First-principles data

Formula & Symmetry & Theory & Remark & Result & measured \\
\hline
Be2Cl3F & P-31m, no. 162 & r2SCAN+rVV10 & - & volume 19.2 Å³/atom & - \\
Ir4CoGd & P6_3/mmc, no. 194 & r2SCAN meta-GGA & - & formation energy -0.31 eV/atom & - \\
Si & R-3, no. 148 & DFT (PBE) & - & formation energy 0.34 eV/atom & - \\
Ga2Ti6B & P-62m, no. 189 & r2SCAN meta-GGA & - & density 5.30 g/cm³; energy above competing phases 18 meV/atom; cohesive energy 4.93 eV/atom; states at Fermi level 0.89 per eV per atom & - \\
HgCs2I4 & Pnma, no. 62 & r2SCAN+rVV10 & - & volume 47.8 Å³/atom & HgCs2I4 (P21): volume = 50.80 Å³/atom (diffraction) \\
Ni5CeAs3 & Cmcm, no. 63 & r2SCAN meta-GGA & - & largest atomic moment 0.92 μB; size of the spin polarisation at Fermi level 0.0 % & - \\
NiMg4SiH4 & Amm2, no. 38 & HSE06 hybrid DFT & - & calculated band gap 0.92 eV & - \\
MnOF & P2_1/m, no. 11 & r2SCAN+rVV10 & - & density 4.54 g/cm³; energy above competing phases 64 meV/atom; cohesive energy 4.83 eV/atom & - \\
AuCsO & I4/mmm, no. 139 & HSE06 hybrid DFT & - & calculated least direct gap 2.50 eV & - \\
TmPd4In3 & R-3m & DFT (PBE) & - & formation energy -0.67 eV/atom & - \\
LaBr & Pm-3m & DFT (PBE) & - & formation energy -1.09 eV/atom & - \\
K3ON3 & P4/mbm, no. 127 & r2SCAN+rVV10 & - & magnetic moment 0.00 μB/atom & - \\
EuPS3 & P2_1/c, no. 14 & r2SCAN meta-GGA & - & volume 23.4 Å³/atom & volume = 23.32 Å³/atom (diffraction) \\
OsLi4O5 & P-1, no. 2 & r2SCAN meta-GGA & - & magnetic moment 0.00 μB/atom & - \\
EuHfO6P & Fmm2, no. 42 & DFT (PBEsol) & - & energy to lift an f electron into the empty bands, in the Hubbard-I limit 8.5 eV & - \\
ilmenite VCoO3 & R-3, no. 148 & r2SCAN+rVV10 & - & magnetic moment 0.00 μB/atom & - \\
RuCs2H5 & Cm, no. 8 & r2SCAN meta-GGA & - & calculated band gap 1.50 eV & - \\
SnIrSc & P-62m, no. 189 & DFT (PBE) & - & formation energy -0.78 eV/atom & - \\
ThCuBaPS2 & Cmcm, no. 63 & HSE06 hybrid DFT & - & calculated least direct gap 1.31 eV; density 5.89 g/cm³ & - \\
SnHgK2Te4 & I-42m, no. 121 & HSE06 hybrid DFT & - & calculated least direct gap 1.37 eV & - \\
Mn5P2Se2 & P-4m2, no. 115 & r2SCAN meta-GGA & the magnetic order is undecided & magnetic moment 0.00 μB/atom & - \\
3R-CoAgO2 & - & HSE06 hybrid DFT & - & calculated least direct gap 3.51 eV & - \\
TcCsCl6 & C2/c, no. 15 & r2SCAN+rVV10 & the magnetic order is undecided & largest atomic moment 1.50 μB; magnetisation 0.11 T; size of the spin polarisation at Fermi level 100 %; lead of parallel spins over the best other order 3.8 meV per magnetic atom & - \\
ordered Sr0.5Ca0.5FeO2 & I4/mmm, no. 139 & r2SCAN+U+rVV10 & - & largest atomic moment 3.36 μB; magnetisation 0.00 T; lead of parallel spins over the best other order -141 meV per magnetic atom & - \\
VTiP2 & Pnnm, no. 58 & r2SCAN meta-GGA & - & spin polarisation of a current along its best direction 0.0 %; largest altermagnetic splitting 0.00 eV; mean altermagnetic splitting 0.000 eV; lead of the best altermagnetic order over the best other -102.4 meV per magnetic atom & - \\
PtP & P6_3/mmc, no. 194 & DFT (PBE) & - & magnetic moment 0.00 μB/atom & - \\
Cr2GeO5 & P-1 & r2SCAN meta-GGA & - & volume 10.5 Å³/atom & - \\
Ca2HfTiO6 & P21/c & r2SCAN meta-GGA & - & density 5.61 g/cm³; energy above competing phases 12 meV/atom; cohesive energy 6.76 eV/atom & - \\
Ta3O4 & P-1 & r2SCAN meta-GGA & - & volume 12.9 Å³/atom & - \\
Co2TaHf & Fm-3m, no. 225 & r2SCAN meta-GGA & - & largest atomic moment 1.53 μB; magnetisation 0.56 T; size of the spin polarisation at Fermi level 76 %; lead of parallel spins over the best other order 16.9 meV per magnetic atom & - \\
IrRuMn & P4/mmm, no. 123 & r2SCAN meta-GGA & - & largest atomic moment 3.47 μB; magnetisation 0.00 T; size of the spin polarisation at Fermi level 0.0 %; lead of parallel spins over the best other order -361 meV per magnetic atom & - \\
Pa3Ge7Si2 & P4/mmm, no. 123 & r2SCAN meta-GGA & - & formation energy -0.39 eV/atom & - \\